We ran DFT-HSE06 on Cu2SrO3 [Cmmm, orthorhombic] and found that its calculated E_gap is 3.21 eV.
We ran DFT-HSE06 on Sb2OSe2 [Cmc21, orthorhombic] and found that its calculated E_gap is 0.84 eV.
We ran DFT-HSE06 on RhMn4S8 [C2/m, monoclinic] and found that its calculated E_gap is 0.23 eV.
We ran DFT-r2SCAN on RuNiBaAs2 [I-4m2, tetragonal] and found that its calculated E_gap is 0.00 eV.
We ran DFT-HSE06 on Fe2Te [P-3m1] and found that its calculated E_gap is 0.00 eV.
When RbPuI6 [C2/m] is calculated with DFT-HSE06, the calculated E_gap is 0.17 eV.
When TiSrN2 [P4/nmm, tetragonal] is calculated with DFT-HSE06, the calculated E_gap is 1.96 eV. As measured, TiSrN2 (P4/nmm) has a band gap of 1.63 eV (polycrystal, optical absorption edge).
We ran DFT-HSE06 on diaspore (AlO2H) [Pnma, orthorhombic] and found that its calculated E_gap is 7.63 eV.
When ThCrBaN4 [P21/m, monoclinic] is calculated with DFT-r2SCAN, the calculated E_gap is 1.95 eV.
When C8H10N4O2 [P-1] is calculated with r2SCAN+rVV10, the calculated E_gap is 1.85 eV.
When Mo4Ca3Ba9N16 [P21, monoclinic] is calculated with DFT-HSE06, the calculated E_gap is 3.04 eV.
We ran DFT-HSE06 on CoCs2I5 [I4mm, tetragonal] and found that its calculated E_gap is 0.40 eV.
We ran r2SCAN+rVV10 on Y3As2Te [P-3m1, trigonal] and found that its calculated E_gap is 0.00 eV.
When Ta2O5 [C2/m] is calculated with DFT-HSE06, the calculated E_gap is 4.71 eV. Measurements on Ta2O5 (phase not stated) find a band gap of 3.9 eV.
When Y2Rb2Te3S [P3m1, trigonal] is calculated with DFT-HSE06, the calculated E_gap is 1.83 eV.
When Ag6Ge2O7 [P21, monoclinic] is calculated with DFT-r2SCAN, the calculated E_gap is 0.28 eV.